rhombohedral Mg2SSe (R3m), (11-20) surface plane, 8.3 Å thick film by r²SCAN -> valence band maximum below the vacuum level 6.53 eV
rhombohedral Sb2Se2Te (R3m), sheet, 1L by HSE06@PBE (remark: doubtful) -> valence band maximum below the vacuum level 5.03 eV
rock-salt PbSe (Fm-3m), (001) surface, 9.2 Å film by r2SCAN+rVV10 -> valence band maximum below the vacuum level 4.54 eV
monoclinic BiSbS3 (Cm), sheet, 2L by r2SCAN+rVV10 (remark: doubtful) -> valence band maximum below the vacuum level 6.43 eV
GaAlSb2 (R3m), (11-20) surface, 11.0 Å film by revPBE -> valence band maximum below the vacuum level 4.45 eV
cubic AlN (F-43m), (110) surface plane, 9.3 Å thick film by r²SCAN -> valence band maximum below the vacuum level 5.91 eV [experimental value: AlN (P63mc): ionisation energy = 9.5 eV (air-exposed epitaxial film, unchanged after sputter and anneal, synchrotron ARUPS)]
trigonal AlGa3As4 (P3m1), (11-20) surface plane, 4.1 Å thick film by PBE0@PBE -> valence band maximum below the vacuum level 6.34 eV
Hg2CdMgBr8, sheet by GGA-PBEsol -> valence band maximum below the vacuum level 7.07 eV
Ga2TeSe, sheet by r²SCAN (remark: doubtful) -> valence band maximum below the vacuum level 5.77 eV
monoclinic ZnMg2Si3N6 (Cm), (010) surface plane, 9.2 Å thick film by PW91 -> valence band maximum below the vacuum level 4.83 eV
rhombohedral In2SeS (R3m), sheet, 1L by PBE+D3 (remark: doubtful) -> valence band maximum below the vacuum level 6.30 eV
chalcopyrite CuInSe2 (I-42d), (110) surface, 8.3 Å film by HSE06+D3(BJ) (remark: doubtful: differences from other cells or methods may come from unequal k-meshes, smearings or other settings) -> valence band maximum below the vacuum level 5.71 eV [experimental value: CuInSe2 (I-42d): ionisation energy = 5.65 eV (single crystal, (011) face, photoelectron spectroscopy)]
orthorhombic ZnHg3MgTe5 (Imm2), (100) surface plane, 9.1 Å thick film by HSE -> valence band maximum below the vacuum level 5.55 eV
cubic AlSb (F-43m), (110) surface plane, 13.1 Å thick film by SCAN -> valence band maximum below the vacuum level 5.04 eV [experimental value: ionisation energy = 5.15 eV (single crystal, (110) face, photoelectric threshold)]
orthorhombic BAs (Fmm2), sheet, 1L by GGA-PBE -> valence band maximum below the vacuum level 4.94 eV
InScN2, (010) film, approximately 9 Å thick by GGA-PBE -> valence band maximum below the vacuum level 4.10 eV
alpha-alane (AlH3), (11-20) surface plane, 4.5 Å thick film by AM05 -> valence band maximum below the vacuum level 6.12 eV
tetragonal TiHfO4 (I4_1md), (110) surface plane, 4.7 Å thick film by PW91 -> valence band maximum below the vacuum level 7.89 eV
NaI, (110) film, about 11 Å thick, with Rb for the outermost Na by GGA-PBEsol -> valence band maximum below the vacuum level 4.42 eV
rhombohedral AlGa3P3As (R3m), (11-20) surface plane, 3.9 Å thick film by SCAN -> valence band maximum below the vacuum level 5.81 eV
β-Si3N4 (P6_3/m), (0001) surface plane, 4.4 Å thick film by PW91 -> valence band maximum below the vacuum level 5.91 eV
rhombohedral MnCdSeTe (R3m), (11-20) surface plane, 6.5 Å thick film by GGA-PBE (remark: not the ground state) -> valence band maximum below the vacuum level 4.57 eV
In2TeSe, sheet by HSE03 -> valence band maximum below the vacuum level 5.54 eV
anatase TiO2 (I41/amd), (110) surface, 4.0 Å film by GGA-PBEsol -> valence band maximum below the vacuum level 6.02 eV [experimental value: TiO2 (anatase, I41/amd): ionisation energy = 7.3 eV (valence band maximum relative to vacuum)]
monoclinic GaIn3Sb4 (Cm), (010) surface plane, 11.6 Å thick film by r²SCAN -> valence band maximum below the vacuum level 4.75 eV
rhombohedral Ga3In2P5 (R3m), (11-20) surface plane, 5.9 Å thick film by LDA -> valence band maximum below the vacuum level 5.45 eV
rhombohedral BiNaS2 (R-3m), (11-20) surface plane, 8.0 Å thick film by PBE+D3(BJ) -> valence band maximum below the vacuum level 4.74 eV
orthorhombic TiGeO4 (Cmmm), (010) surface plane, 13.0 Å thick film by GGA-PBE -> valence band maximum below the vacuum level 7.75 eV
TiMgO3, As-on-O substitution in a sheet, on 1 of 18 sublattice sites by GGA-PBEsol (remark: doubtful) -> valence band maximum below the vacuum level 4.05 eV
diamond cubic Si, (111) surface plane, 12.6 Å film with H-terminated surfaces by revTPSS -> valence band maximum below the vacuum level 4.86 eV
InGaO3 (R-3), (0001) surface, 19.1 Å film by GGA-PBEsol -> valence band maximum below the vacuum level 6.25 eV
hexagonal H2CdO2, sheet, 2L by r²SCAN -> valence band maximum below the vacuum level 4.57 eV